Computed values

HSE gives AgCu2I4 in P-42m (remark: doubtful: it includes the strain energy of another functional's geometry) an energy of formation of -0.4 eV per atom.
PET-OMat-S (machine-learned potential) predicts that Nb2Mo5W5 in P2/m (1 + 1 superlattice) has a bulk modulus of 256 GPa.
PET-MAD-S 1.6 (machine-learned potential) gives Sr2Ag2PBi in P3m1 a volume of 27 Å³ per atom.
AM05 gives NiPt<sub>2</sub>Zn in P4/mmm a density of states within about 0.4 eV of the Fermi level of 1.022 states/eV per atom.
WC predicts that Nb<sub>3</sub>TaTiMo<sub>2</sub> in R3m (periodic 1/1 multilayer) has a density of states within about 0.4 eV of the Fermi level of 1.094 states/eV per atom.
r²SCAN predicts that HfMn<sub>4</sub>Zn in F-43m has a density of states within about 0.4 eV of the Fermi level of 1.135 states/eV per atom, a Poisson's ratio (Hill average) of 0.339, a longitudinal speed of sound in a polycrystal of 5.675 km/s, a transverse speed of sound in a polycrystal of 2.803 km/s and an elastic Debye temperature of 401.4 K.
HSEsol gives CsBaSb in P6<sub>3</sub>/mmc a bulk modulus of 24 GPa.
r²SCAN gives Pb3SeSI2 in Cm (1 + 1 superlattice) a calculated band gap of 1.7 eV.
HSE predicts that Sc<sub>3</sub>Cu<sub>2</sub> in P-3m1 has an energy of formation of -0.1 eV per atom.
GGA-PBEsol predicts that W<sub>2</sub>C<sub>3</sub> in Cmcm has an energy of formation of 0.8 eV per atom.
HSE predicts that MoPt in Pmma has an energy of formation of -0.4 eV per atom.
GGA-PBEsol predicts that Rb<sub>4</sub>ZnCdPbSn in Cm has an energy of formation of -0.1 eV per atom.
HISS predicts that a 2D sheet of Ni<sub>3</sub>GaTe<sub>2</sub> (180°-twisted bilayer, Te-on-Ga stacking) has a calculated band gap of 0.0 eV.
vdW-DF2 predicts that Pd<sub>3</sub>CuAgSb in Pmmm (periodic 1/1 multilayer) has a calculated band gap of 0.0 eV.
r2SCAN+D3(BJ) gives NbTe<sub>2</sub> in P-6m2 an energy of formation of -0.5 eV per atom.
PET-OMat-S (machine-learned potential) predicts that V<sub>2</sub>FeRu in P4/mmm (periodic 1/1 multilayer) has a shear modulus (Hill average) of 75.55 GPa, a Young's modulus (Hill average) of 203.5 GPa, a Poisson's ratio (Hill average) of 0.347, a longitudinal speed of sound in a polycrystal of 6.219 km/s, a transverse speed of sound in a polycrystal of 3.013 km/s and an elastic Debye temperature of 429.7 K.
HSE gives ordered ZnS<sub>0.25</sub>Se<sub>0.25</sub>Te<sub>0.5</sub> in I-4 a volume of 25 Å³ per atom.
r²SCAN gives ordered Hg<sub>0.5</sub>Cd<sub>0.5</sub>Se in I-42d a volume of 29 Å³ per atom.
HSE gives ordered Hf<sub>0.5</sub>Zr<sub>0.5</sub>B<sub>2</sub> in P6/mmm (periodic 1/1 multilayer) a density of states within about 0.4 eV of the Fermi level of 0.087 states/eV per atom, a shear modulus (Hill average) of 258.1 GPa, a Young's modulus (Hill average) of 580.0 GPa, an elastic constant C11 of 621.4 GPa, an elastic constant C12 of 59.40 GPa and an elastic constant C13 of 120.1 GPa. In the lab, Hf0.5Zr0.5B2 (alloy, P6/mmm) shows a Young's modulus of 528.2 GPa (98% dense, micro-indentation).
r²SCAN gives L12 VIr<sub>3</sub> a lattice constant a of 3.809 Å, a density of 18.85 g/cm³, a mean distance to the nearest neighbour of 2.694 Å and a mean distance from Ir to its 12 nearest neighbours of 2.694 Å. As measured, it has a = 3.812 Å (L1_2).
r²SCAN predicts that ordered Mg<sub>0.5</sub>Zn<sub>0.5</sub>S in P3m1 (periodic 3/3 multilayer) has a hole mass (harmonic mean over directions) of 0.644 m_e, a shear modulus (Hill average) of 26.11 GPa, a Young's modulus (Hill average) of 69.42 GPa, a Poisson's ratio (Hill average) of 0.329, a longitudinal speed of sound in a polycrystal of 5.823 km/s and a transverse speed of sound in a polycrystal of 2.938 km/s.
GGA-PBEsol gives MnNi<sub>2</sub>Pd<sub>2</sub>Cu<sub>3</sub> in P4mm (periodic 1/1 multilayer) an energy of formation of 0.0 eV per atom.
MACE-MPA-0 (machine-learned potential) predicts that SnPbBi<sub>2</sub>O<sub>4</sub>Cl<sub>2</sub> in Amm2 has an energy of formation of -1.4 eV per atom.
rev-vdW-DF2 gives ZrSeS in R3m (periodic 4/4 multilayer) a volume of 24 Å³ per atom.